According to r2SCAN+rVV10, CsZnAlAs₂ (I4̄m2, no. 119) has a net magnetic moment μ of 0.0 μ_B/atom.
At the DFT-PBE level, sodium cyanate (P2₁/c, no. 14) shows a volumetric mass density of 1.83 g cm⁻³ and an E_coh of 5.29 eV/atom.
At the DFT-HSE06 level, YBiWO6 (C2/m) shows a net magnetic moment μ of 0.0 μ_B/atom.
At the r2SCAN+rVV10 level, beta-Ag2Te (P21/c) shows a net magnetic moment μ of 0.0 μ_B/atom.
According to DFT-r2SCAN, Pt₆Be₂Al₇ (R3̄, no. 148) has a formation energy per atom of -1.0 eV/atom.
At the r2SCAN+D3 level, Ta₃SI₄Br₃ (P3m1, no. 156) shows a volumetric mass density of 7.13 g cm⁻³ and an energy relative to competing phases of 38 meV per atom.
At the DFT-r2SCAN level, V₆Ir₆Be₂Ge₅ (P3m1, no. 156) (ISPIN = 1) shows a cell volume per atom of 15 A^3/atom.
According to DFT-r2SCAN, Cu₂BeZn (P4/mmm, no. 123) has a calculated bandgap of 0.0 eV.
At the r2SCAN+U level, Li4Fe5MoO10 (P-1) shows a volumetric mass density of 4.88 g cm⁻³ and an energy relative to competing phases of 29 meV per atom.
At the DFT-PBE level, ErB₃O₆ (P2₁, no. 4) shows a modulus of rigidity of 63 GPa and a Young's modulus of 159 GPa.
At the DFT-PBE level, YCo₂B₂ (I4/mmm, no. 139) shows a calculated bandgap of 0.0 eV.
According to r2SCAN+rVV10, Li₄SrBi₂ (R3̄m, no. 166) has a formation energy per atom of -0.8 eV/atom.
According to r2SCAN+rVV10, potassium trisulfide (Cmc2₁, no. 36) has a cell volume per atom of 26 A^3/atom. As measured, K2S3 (Cmc21) has a volume of 27.08 Å³/atom (diffraction).
According to DFT-PBE, Sc₃V₂Ni₁₅ (R3̄m, no. 166) has a formation energy per atom of -0.3 eV/atom.
At the r2SCAN+rVV10 level, Gd(NH₂)F₂ (P2₁/m, no. 11) shows a cell volume per atom of 10 A^3/atom.
At the DFT-r2SCAN level, W₂MnRuP₄ (Pc, no. 7) shows a net magnetic moment μ of 0.0 μ_B/atom.
At the DFT-r2SCAN level, RbFeTi₃O₈ (Cm, no. 8) shows a calculated direct gap E_g^dir of 2.21 eV.
At the DFT-r2SCAN level, CsAu₂As (Pnma, no. 62) shows a net magnetic moment μ of 0.0 μ_B/atom.
According to DFT-r2SCAN, Tl₃TaS₄ (Pmn2₁, no. 31) has a cell volume per atom of 33 A^3/atom. In the lab, Tl3TaS4 (I-43m) shows a volume of 28.20 Å³/atom (diffraction).
According to DFT-r2SCAN, TiFeAl (Ama2, no. 40) has a cell volume per atom of 14 A^3/atom.
According to DFT-r2SCAN, La₂BeSi₃O₁₀ (P3₂, no. 145) has a cell volume per atom of 12 A^3/atom.
At the r2SCAN+rVV10 level, AuGaO₂ (I4₁/a, no. 88) shows a calculated bandgap of 0.2 eV.
At the r2SCAN+rVV10 level, CsNiO₂ (Ima2, no. 46) shows a net magnetic moment μ of 0.0 μ_B/atom.
At the DFT-PBEsol level, copper(II) metaphosphate (C2/c, no. 15) shows a cell volume per atom of 12 A^3/atom.
At the a Pourbaix diagram level, Pt₃Te₂Se₄ (P3m1, no. 156) shows an atomic fraction lost to dissolution or gas evolution at pH 1 and 0.8 V (excluding O and H) of 67 %, a volume of O-bearing solid corrosion products normalized to the volume of material consumed (pH 1, 0.8 V) of 0.0 and a thermodynamic driving force for aqueous decomposition at pH 1 and a potential of 0.8 V of 0.34 eV/atom.
At the r2SCAN+U level, PtCrO₄ (Cmmm, no. 65) shows a formation energy per atom of -1.4 eV/atom.
According to DFT-r2SCAN, CuCr₂S₃Cl (R3̄m, no. 166) has a calculated bandgap of 0.4 eV.
At the DFT-r2SCAN level, KErBr4 (P2/c) (remark: 4f moments left out) shows a net magnetic moment μ of 0.0 μ_B/atom.
According to spin-polarised G0W0@r2SCAN (with PBE+U's spin-orbit coupling added), chromium niobate (Cmmm, no. 65) (start: r²SCAN) has a G0W0 quasiparticle band gap including spin-orbit coupling (r2SCAN starting point) of 1.47 eV, an exchange splitting of the conduction band edge from G0W0 on top of r2SCAN including spin-orbit coupling of 0.00 eV and a r2SCAN+G0W0+SOC separation between the conduction band edge and the lowest unoccupied d state of 0.00 eV.
According to DFT-r2SCAN, ThPtGe (P6₃/mmc, no. 194) has a net magnetic moment μ of 0.0 μ_B/atom.
At the DFT-r2SCAN level, EuHfO₂(PO₄) (Fmm2, no. 42) (remark: the magnetic order is undecided) shows a maximum local magnetic moment of 5.93 Bohr magnetons, a spontaneous magnetization of 0.65 T and a ferromagnetic stabilization energy relative to the lowest competing magnetic order of 0.0 meV per magnetic atom.
At the DFT-r2SCAN level, CrFeNi₂ (I4/mmm, no. 139) shows a volumetric mass density of 8.19 g cm⁻³, an E_coh of 4.37 eV/atom and a Fermi-level density of states of 0.415 per eV per atom.